Simulation summary

Formula & Space group & System & Method & Remark & Top optical phonon [cm⁻¹] & measured \\
\hline
rhombohedral Sn6Si3Ge & R3m, rhombohedral & at 6 GPa & DFT-r2SCAN & without LO-TO splitting & 399 & - \\
tetragonal ZnBe4SSe4 & I-4m2, tetragonal & - & DFT-HSE06 & without LO-TO splitting & 606 & - \\
hexagonal BaP & P-6m2, hexagonal & - & DFT-r2SCAN & without LO-TO splitting & 332 & - \\
cubic InCuSb & F-43m, cubic & - & DFT-PBEsol & without LO-TO splitting & 126 & - \\
tetragonal LiIr2Ge2 & I4/mmm, tetragonal & - & DFT-r2SCAN & without LO-TO splitting & 302 & - \\
tetragonal Ba2ZrTiN4 & P4mm, tetragonal & (001) in-plane biaxial strain of +2.4%, no out-of-plane cell relaxation & DFT (LDA) & without LO-TO splitting & 773 & - \\
monoclinic BeIn2SnAs2P2 & C2, monoclinic & at 3 GPa & DFT-PBEsol & without LO-TO splitting & 585 & - \\
tetragonal NbRuCo2 & P4/mmm, tetragonal & shear strain of +1.5% between the [001] and [110] directions & DFT-HSE06 & without LO-TO splitting & 258 & - \\
tetragonal BaIrGe & P4/nmm, tetragonal & biaxial ε∥ = -1.5%, (001) plane & SevenNet-0 (machine-learned potential) & without LO-TO splitting & 232 & - \\
rhombohedral VS2 (vanadium(IV) sulfide) & R3m, rhombohedral & uniaxial strain ∥ [1-100]: -1.2% & HSE06+D3(BJ) & without LO-TO splitting & 487 & unstrained VS2 (P-3m1): highest zone-centre phonon = 390 cm⁻¹ (powder, 5 K, far-infrared absorption in a CsI pellet) \\
orthorhombic HgZn2SeTe2 & Imm2, orthorhombic & - & Stillinger-Weber (force field) & without LO-TO splitting & 304 & - \\
YVS4 & P-1 & at 2 GPa & PET-OMat-S+D3(BJ) (machine-learned potential) & without LO-TO splitting & 538 & - \\
monoclinic NaIn2GaI4 & P2/m, monoclinic & - & DFT-PBEsol & without LO-TO splitting & 130 & - \\
triclinic CaMnBr5Cl & P1, triclinic & - & rVV10 & without LO-TO splitting & 292 & - \\
ScIn2Ga2N5 & Imm2 & - & DFT-r2SCAN & without LO-TO splitting & 680 & - \\
tetragonal MgAgP & P4/nmm, tetragonal & - & DFT-PBEsol & without LO-TO splitting & 331 & - \\